{"formula": "C15 Al₂Lu", "experimental value": "a = 7.742 Å (Cu2Mg type)", "xc": "PBE", "unit cell dimension a [Å]": 7.747}
{"formula": "LBO (LiB₃O₅)", "sg": "Pna2₁", "experimental value": "a = 8.511, b = 7.411, c = 5.173 Å (298 K, diffraction, on the paper's own axes)", "xc": "r²SCANh", "unit cell dimension a [Å]": 8.364, "lattice constant b [Å]": 7.330, "c lattice constant [Å]": 5.176}
{"formula": "Sb₂O₅", "sg": "C2/c", "experimental value": "a = 12.65, b = 4.78, c = 5.42 Å (powder, X-ray diffraction, on the paper's own axes)", "xc": "vdW-DF2", "unit cell dimension a [Å]": 13.152, "lattice constant b [Å]": 4.983, "c lattice constant [Å]": 5.599, "interaxial angle β [°]": 103.46}
{"formula": "c-Zr₃N₄", "experimental value": "a = 6.74 Å (powder)", "xc": "optB88-vdW", "unit cell dimension a [Å]": 6.781}